Computed values

formula, space group, case, expt., functional, remark, result
SnGeS₂, "R3̄m, no. 166", -, -, DFT (PBEsol), without LO-TO splitting, highest optical phonon frequency at Γ 231 cm^-1
PbSi₃C₂Ge₂, "Pm, no. 6", -, -, GFN1-xTB (tight binding), -, softest optical mode frequency at q = 0 (negative if unstable) 75.47 cm^-1
hafnium zirconate (HfZrO₄), "P4̄m2, no. 115", -, -, PBE0@PBE, -, computed band-gap energy 7.0 eV
Cs₂Sn₂Cl₃Br₃, "P4̄m2, no. 115", -, -, DFT (PBE), -, cell volume per atom 39 Å³/atom
PbAl₂SnO₆, "I4̄2m, no. 121", -, -, DFT (PBEsol), -, cell volume per atom 11 Å³/atom
LuAlGeO₅, "Amm2, no. 38", pressure: 6 GPa, -, PET-OMAD-S+D3(BJ) (machine-learned potential), -, cell volume per atom 11 Å³/atom
GeSi2N4, R3m, -, -, DFT (PBE), -, cell volume per atom 9 Å³/atom
Fe2Co3Pt3, P-4m2, -, -, LAK, doubtful: it includes the strain energy of another functional's geometry, ΔEf -0.2 eV/atom
KTiSe₂, "R3m, no. 160", -, -, DFT (PBE), -, computed band-gap energy 0.0 eV
HfMoN₂, "P6̄m2, no. 187", -, -, PET-OMat-S (machine-learned potential), -, elastic tensor component C44 172.9 GPa; Poisson's ratio νH in the Hill approximation 0.246; polycrystalline longitudinal elastic wave velocity vl 6.871 km/s; vt (polycrystal) 3.985 km/s; Debye temperature ΘD from the average sound velocity 593.2 K
AlVC2, P3m1, -1% uniaxial strain along [0001], -, DFT (PBEsol), -, lattice parameter a 3.354 Å; c-axis length 12.79 Å; D_calc 4.077 g/cm^3; nearest-neighbor distance averaged over all atoms 1.963 Å; shortest bond length from C to its first coordination sphere 1.889 Å; largest C–ligand distance in the first coordination shell 2.138 Å
MgZnSe2, P3m1, +2.25% uniaxial strain along [11-20], -, r2SCAN meta-GGA, -, softest optical mode frequency at q = 0 (negative if unstable) 55.69 cm^-1
BaSr2Ti3O9, P-3m1, +1.5% biaxial strain in the (0001) plane, -, DFT (PBEsol), -, softest optical mode frequency at q = 0 (negative if unstable) -157.7 cm^-1; mean clamped-ion dielectric constant 6.553; static refractive index n(0) averaged over directions 2.560
Ba₂RuSnO₆, "P4/mmm, no. 123", -, -, SevenNet-l3i5 (machine-learned potential), -, cell volume per atom 14 Å³/atom
Ga₂AsSb, "P4̄m2, no. 115", pressure: 3 GPa, -, LAK, -, density of states within about 0.2 eV of the Fermi energy 0.347 states/eV per atom
SrCaRu₂O₆, "I4̄2m, no. 121", -, -, DFT-LDA, -, net magnetic moment μ 0.3 Bohr magnetons per atom
Rh₅PtB₆, "R32, no. 155", "(0001) biaxial strain, ε = +1%", -, DFT (PBEsol), -, cell volume per atom 10 Å³/atom
wurtzite indium(III) nitride, "P6₃mc, no. 186", "(0001) biaxial strain, ε = +0.5%", unstrained InN (P63mc): volume = 15.39 Å³/atom (diffraction), DFT (PBEsol), -, cell volume per atom 15 Å³/atom
MoRuN, I-4m2, at 12 GPa, -, DFT (PBE), -, density of states within about 0.2 eV of the Fermi energy 0.801 states/eV per atom
cubic lanthanum aluminum oxide, -, "(001) biaxial strain, ε = +2%", -, PET-MAD-S 1.6 (machine-learned potential), -, E_strained − E_unstrained 9.656 meV per atom; mean in-plane normal stress in the tension-positive convention 6.892 GPa
Ag₅F₃I₂, "Immm, no. 71", pressure: 3 GPa, -, PBE+D3(BJ), -, cell volume per atom 18 Å³/atom
EuNi₂As₂, "I4/mmm, no. 139", -, -, PW91, doubtful, density of states within about 0.2 eV of the Fermi energy 0.900 states/eV per atom; spin polarization ratio near the Fermi energy 43.86 %
platinum dialuminide (PtAl₂), "P3̄m1, no. 164", -, -, DFT (PBEsol), -, density of states within about 0.2 eV of the Fermi energy 0.343 states/eV per atom
GaAlAsSb, "Pmm2, no. 25", -, -, DFT (PBEsol), -, VRH shear modulus G 33.91 GPa; VRH Young's modulus 85.63 GPa
Ti₂HfCN₂, "P3m1, no. 156", -, -, MACE-MPA-0 (machine-learned potential), -, VRH shear modulus G 174.6 GPa; VRH Young's modulus 432.1 GPa; elastic tensor component C11 505.0 GPa; elastic tensor component C12 158.2 GPa; elastic tensor component C13 165.9 GPa; elastic tensor component C33 480.8 GPa
BaNbIr6Si4, P6/mmm, -, -, DFT (PBEsol), -, density of states within about 0.4 eV of the Fermi energy 0.611 states/eV per atom
SiGe, "P3m1, no. 156", uniaxial [0001] strain of +1%, -, DFT (PBE), -, cell volume per atom 22 Å³/atom
monoclinic HfO2, P21/c, -2% biaxial strain in the (001) plane, "unstrained HfO2 (monoclinic, P21/c): band gap = 5.7 eV", HSE06@PBE, -, computed band-gap energy 6.0 eV
RhCo, Cmmm, -, -, DFT-LDA, -, net magnetic moment μ 1.0 Bohr magnetons per atom
HfSi, Cmmm, -, HfSi (Pnma): volume = 16.97 Å³/atom (diffraction), LAK, -, cell volume per atom 18 Å³/atom
Pb₂SnTiO₆, "P4/mmm, no. 123", -, -, HSE06 hybrid DFT, -, computed minimum vertical band gap 3.070 eV
barium yttrium niobate (Ba₂YNbO₆), "Fm3̄m, no. 225", uniaxial [111] strain of -4.5%, "unstrained Ba2YNbO6 (Fm-3m): highest zone-centre phonon = 806 cm⁻¹ (powder, Raman)", MACE-MPA-0 (machine-learned potential), without LO-TO splitting, highest optical phonon frequency at Γ 789 cm^-1